Simulation summary

CdPbO2 in Pmm2, at 8 GPa by r2SCAN+rVV10 -> volume per atom 14.4 A^3/atom
monoclinic NSe in P2_1/c by rev-vdW-DF2 -> volume per atom 17.9 A^3/atom
trigonal Pb2Cd3SnSe6 in P3m1 by PET-OMAD-S (machine-learned potential) -> volume per atom 24.9 A^3/atom
monoclinic ordered Zn0.5Cd0.5S2 in P2_1/c by r2SCAN -> volume per atom 19.3 A^3/atom
tetragonal Ti2FeIr2CuGa2 in P-4m2, -1.5% biaxial strain in the (001) plane by r2SCAN (remark: doubtful) -> volume per atom 13.6 A^3/atom
antiperovskite Cr3SnN by SevenNet-l3i5 (machine-learned potential) -> volume per atom 12.2 A^3/atom
C10Br8N2 in P21/c, at 3 GPa by LDA -> volume per atom 16.6 A^3/atom
orthorhombic HfTi2Fe3Ir3Ga3 in Imm2 by PET-OMat-S (machine-learned potential) -> volume per atom 14.0 A^3/atom
tetragonal CaTiN2 in I4_1/amd by r2SCAN -> volume per atom 11.7 A^3/atom; vs experiment: CaTiN2 (Pmmn): volume = 13.41 Å³/atom (293 K, diffraction)
tetragonal AuCu2GeTe4 in I-42m, +1% biaxial strain in the (001) plane by PET-MAD-S 1.6 (machine-learned potential) -> volume per atom 27.7 A^3/atom
monoclinic CH5NO2 in Pc, at 1 GPa by MACE-MPA-0+D3(BJ) (machine-learned potential) -> volume per atom 8.5 A^3/atom
tetragonal Ba2Y2O5 in P4/mmm by SevenNet-0 (machine-learned potential) -> volume per atom 18.6 A^3/atom
tetragonal Ca2Ag in I4/mmm by r2SCAN -> volume per atom 30.9 A^3/atom
AuCuIn2Bi4 in P3m1 by PBEsol -> volume per atom 26.7 A^3/atom
tetragonal Na2O8IBr in I-4m2 by HSE06 -> volume per atom 16.1 A^3/atom
orthorhombic triuranium octoxide in Cmmm, +2.25% biaxial strain in the (010) plane by HSE06 -> volume per atom 15.6 A^3/atom; vs experiment: unstrained U3O8 (C222): volume = 15.08 Å³/atom (diffraction)